* Cs$_{3}$OI in P6$_{3}$/mmc, #194: r²SCAN V/N 41.3 A^3/atom
* Ag3MoO3F3 in R3: r²SCAN V/N 13.9 A^3/atom
* ScHf$_{2}$N$_{3}$ in P-3m1, #164: r²SCAN V/N 11.5 A^3/atom
* Li$_{8}$Bi$_{2}$Te in I4/mmm, #139: r²SCAN V/N 20.0 A^3/atom
* HfCu2P2 in P-3m1: r²SCAN V/N 15.2 A^3/atom
* CoO$_{2}$ (cobalt dioxide) in C2/m, #12: r2SCAN+U+rVV10 V/N 10.3 A^3/atom; vs experiment: CoO2 (Cm): volume 10.12 Å³/atom (diffraction)
* zinc rhodium oxide spinel: r2SCAN+rVV10 V/N 10.9 A^3/atom; vs experiment: volume 11.12 Å³/atom (diffraction)
* cubic spinel zinc gallate: r2SCAN+rVV10 V/N 10.2 A^3/atom
* AlTeI in P21/c: r²SCAN V/N 37.9 A^3/atom
* MoCrAl$_{2}$B$_{2}$ in Amm2, #38: GGA-PBEsol V/N 10.8 A^3/atom
* BaFe2P2 in I4/mmm: r²SCAN V/N 19.3 A^3/atom; vs experiment: volume 18.35 Å³/atom (diffraction)
* Na2O2 in P-62m: r²SCAN V/N 12.1 A^3/atom; vs experiment: volume 12.40 Å³/atom (diffraction)
* MgPt$_{2}$Ge in P6$_{3}$/mmc, #194: r2SCAN+rVV10 V/N 16.4 A^3/atom
* MgSiAsP in I2$_{1}$2$_{1}$2$_{1}$, #24: r²SCAN V/N 22.1 A^3/atom
* Mn$_{3}$CoP$_{4}$ in Pm, #6: r²SCAN V/N 12.1 A^3/atom
* Y2Cu2O5 in Pnma: r2SCAN+U V/N 13.8 A^3/atom; vs experiment: volume 13.77 Å³/atom (diffraction)
* Fe3Pd8 in C2/m: r²SCAN V/N 14.3 A^3/atom
* La2Rh6B in Fm-3m: GGA-PBEsol V/N 15.7 A^3/atom
* ScMn$_{2}$B$_{2}$ in I4/mmm, #139: r²SCAN V/N 11.0 A^3/atom
* Mg$_{3}$V$_{2}$O$_{8}$ (magnesium orthovanadate) in Cmce, #64: r²SCAN V/N 11.0 A^3/atom
* VMn3P4 in Pm: r²SCAN V/N 13.3 A^3/atom